Simulation summary

We ran PBE+U on Tl2CoFeF7 (Imma) and found that its lattice constant a is 7.794 Å, its lattice constant b is 10.82 Å and its lattice constant c is 8.433 Å.
We ran vdW-DF2 on CdPbSe2 (P-6m2) and found that its density of states within about 0.2 eV of the Fermi level is 0.347 states/eV per atom.
When WSiGe (P3212) (+1.5% uniaxial strain along [0001]) is calculated with PBE0, the calculated smallest direct gap is 1.587 eV.
When a 2D sheet of MoSeTe is calculated with GGA-PBE, the mean electron mass is 0.61 electron masses.
When GeZr3O8 (P-4m2) is calculated with MACE-MPA-0 (machine-learned potential), the volume is 11.5 Å³ per atom. Experimentally, GeZr3O8 (I-42m) has a volume of 10.91 Å³/atom (diffraction).
When ordered CoSn0.5Si0.5 (Imm2) (under biaxial strain of -3% in the (100) plane) is calculated with LDA, the density of states within about 0.4 eV of the Fermi level is 0.646 states/eV per atom.
When HgZn2MgSe4 (Pmm2) (+1% biaxial (001) strain at constant perpendicular cell length) is calculated with GGA-PBE, the calculated smallest direct gap is 0.615 eV.
When Hf2SnBaO6 (Pmm2) is calculated with r²SCAN, the longest distance from O to its first shell of neighbours is 2.176 Å.
We ran HSE06 on GeSi2O6 (C2) (under biaxial strain of +3.6% in the (010) plane) and found that its calculated band gap is 6.10 eV.
When TaLu2PO8 (Cm) is calculated with SevenNet-l3i5 (machine-learned potential), the volume is 11.5 Å³ per atom.
We ran GGA-PBEsol on LiI (Fm-3m) and found that its bulk modulus is 23 GPa. In experiments on it, the bulk modulus is 17.1 GPa (ultrasonics).
We ran GGA-PBEsol on InCu2ScS4 (I-4) (under biaxial strain of -0.75% in the (100) plane) and found that its lattice constant c is 11.02 Å, its density is 4.203 g/cm³, its mean distance to the nearest neighbour is 2.330 Å, its shortest distance from S to its first shell of neighbours is 2.287 Å, its longest distance from S to its first shell of neighbours is 2.472 Å and its strain normal to the (100) plane is 1.149 %.
When Ca2Ti2MnO8 (C2/m) (+2% biaxial strain in the (001) plane) is calculated with GGA-PBEsol, the longest distance from Ti to its first shell of neighbours is 2.108 Å and the strain normal to the (001) plane is -1.963 %.
When AlV4Te8 (F-43m) is calculated with GGA-PBE, the calculated band gap is 0.00 eV.
When Ni3Au (R-3m) is calculated with GGA-PBEsol, the net moment is 0.45 μB per atom. Experimentally, Ni0.75Au0.25 (alloy, Fm-3m) has a saturation moment per atom of 0.32 μB (quenched solid solution, from saturation magnetisation extrapolated to 0 K).
When GaSc2YN4 (C2/m) (uniaxial [001] strain of -3.6%, laterally clamped) is calculated with GGA-PBEsol, the mean distance to the nearest neighbour is 2.119 Å, the shortest distance from N to its first shell of neighbours is 2.060 Å and the longest distance from N to its first shell of neighbours is 2.535 Å.